r²SCAN predicts that AgCu8Be4AuSi4B2S20 (space group I-4, No. 82) has a shear modulus of 45 GPa and a Young's modulus of 116 GPa.
HSE06 gives LiYCd2Te4 (space group P3m1, No. 156) a calculated least direct gap of 1.90 eV.
r2SCAN+rVV10 predicts that In2WN4 (space group Fd-3m, No. 227) has a bulk modulus of 209 GPa.
r2SCAN+U gives MgVO2 (space group I4_1/amd, No. 141) a density of 4.58 g/cm³ and an energy above competing phases of 9 meV/atom.
r2SCAN+rVV10 gives silicon triboride (space group Imma, No. 74) a formation energy of -0.04 eV per atom.
r2SCAN+U gives MoO3 (space group Cc) a calculated least direct gap of 2.76 eV. Experiment gives MoO3 (orthorhombic alpha-MoO3, Pnma) a smallest direct gap of 3.2 eV (nanostructure, diffuse reflectance spectroscopy).
Boltzmann equation in PET-MAD, on a structure that the potential relaxed and DFT didn't, with Cu's mass set to 23 gives CuAlO2 (space group R-3m) (temperature: 300, grain: 20, mass of: Cu, mass: 23.0) a mean lattice thermal conductivity in grains of 20 nm at 300 K by the Boltzmann equation in a learned potential, with one element's mass changed of 18.68 W/(m K).
r²SCAN gives Cu2ZnSiTe3S (space group Cm, No. 8) a magnetic moment of 0.00 μB per atom.
r²SCAN gives thallium indium disulfide-III a volume of 24.2 Å³ per atom. In the lab, TlInS2 (P63/mmc) shows a volume of 23.63 Å³/atom (diffraction).
r2SCAN+rVV10 predicts that Cu2HgSnTe3S (space group Cm, No. 8) has a volume of 27.4 Å³ per atom.
a learned potential, Reuss's bound at 300 K, on a structure that the potential relaxed and DFT didn't predicts that tin nitride (space group Fd-3m, No. 227) has a Reuss bulk modulus at 300 K by a learned potential of 188.1 GPa. When Sn3N4 (Fd-3m) is measured, the bulk modulus is 149 GPa (γ, spinel, equation of state).
G0W0 with spin-orbit coupling gives HgGe3Si4As2 (space group C2, No. 5) a calculated band gap of 1.19 eV.